Calculated properties

We ran PBE+D3 on Na2Ba6BiSbO12 [R-3, no. 148] (remark: doubtful: it includes the strain energy of another functional's geometry) and found that its enthalpy of formation is -2.4 eV/atom.
When AlPS2Te2 [C2, no. 5] (biaxial ε∥ = +3%, (001) plane) is calculated with PBE+D3(BJ), the minimum optical phonon frequency ω_min at the Γ point (imaginary modes negative) is 44.22 cm⁻¹.
We ran LDA on MnI2 [C2/m, no. 12] (under uniaxial strain of +0.8% in the [010] direction) and found that its volume is 31 Å³ per atom.
We ran PBE on ZrTi5N6 [C2/m, no. 12] (-3% (001) biaxial strain, out-of-plane dimension fixed) and found that its ⟨dNN⟩ is 2.077 Å, its minimum first-shell distance around N is 2.050 Å and its d_max from N to its first coordination shell is 2.210 Å.
We ran SevenNet-l3i5 (machine-learned potential) on MgSnZn2O4 [C2/m] and found that its enthalpy of formation is -1.5 eV/atom.
When VF2 [P42/mnm, no. 136] (biaxial ε∥ = +1%, (001) plane) is calculated with mBJ, the directionally averaged hole effective mass (harmonic mean) is 4.629 mₑ and the highest spin magnetic moment among all atomic sites is 2.760 μ_B.
When MgGa5P4 [R3m, no. 160] is calculated with RPBE, the enthalpy of formation is -0.2 eV/atom.
We ran LDA on Heusler Co2MnSb and found that its compression modulus is 199 GPa.
When ZnTe [F-43m] (+1% biaxial strain in the (001) plane) is calculated with r2SCAN, the energy difference ΔE with respect to the unstrained lattice is 1.209 meV per atom and the ⟨σ∥⟩ (tension positive) is 0.637 GPa.
We ran MACE-MPA-0 (machine-learned potential) on MgZnSc4O8 [F-43m, no. 216] (remark: without LO-TO splitting) and found that its highest phonon wavenumber at q = 0 (without LO–TO splitting) is 588 cm⁻¹.
When YB5C [P4mm] is calculated with LDA, the density of states at the Fermi level is 0.257 states/eV per atom.
When Sn4S4Se3Te [P3m1, no. 156] is calculated with PBE+D3(BJ), the enthalpy of formation is -0.4 eV/atom.
When rutile MnO2 is calculated with PBEsol, the volume is 9 Å³ per atom. Experimentally, it has a volume of 9.26 Å³/atom (diffraction).
When ZnSiTe3 [R3c, no. 161] is calculated with PBE, the enthalpy of formation is 0.0 eV/atom.
When Cs2Pb2Br5I [Cmmm] (-0.8% biaxial strain in the (010) plane) is calculated with HSE06@PBE, the computed VBM–CBM gap is 2.0 eV.
We ran LDA on corundum V2O3 and found that its volume is 9 Å³ per atom. In the lab, it shows a volume of 9.91 Å³/atom (diffraction).
We ran LDA on GeSi3 [P3m1, no. 156] (biaxial ε∥ = -1%, (10-10) plane) and found that its volume is 20 Å³ per atom.
When In4AlN5 [R3m, no. 160] is calculated with PBEsol, the volume is 14 Å³ per atom.
When ScIn2AlO6 [R3, no. 146] (under uniaxial strain of +2% in the [0001] direction) is calculated with PBEsol, the average electron effective mass is 0.32 mₑ.
When CrB-type ScSi is calculated with SevenNet-0 (machine-learned potential), the volume is 18 Å³ per atom.
We ran EAM (force field) on Fe2Co2PdNi [Cm] (remark: without LO-TO splitting) and found that its highest phonon wavenumber at q = 0 (without LO–TO splitting) is 279 cm⁻¹.
We ran revTPSS on antiperovskite Sr3PbO and found that its enthalpy of formation is -1.5 eV/atom.
When PdNi3Ge2Si2 [Pm] is calculated with r2SCAN, the electronic density of states near the Fermi level (within about 0.2 eV) is 0.271 states/eV per atom.
We ran PET-OMat-S (machine-learned potential) on FePt2Ni [P4/mmm] and found that its enthalpy of formation is -0.2 eV/atom.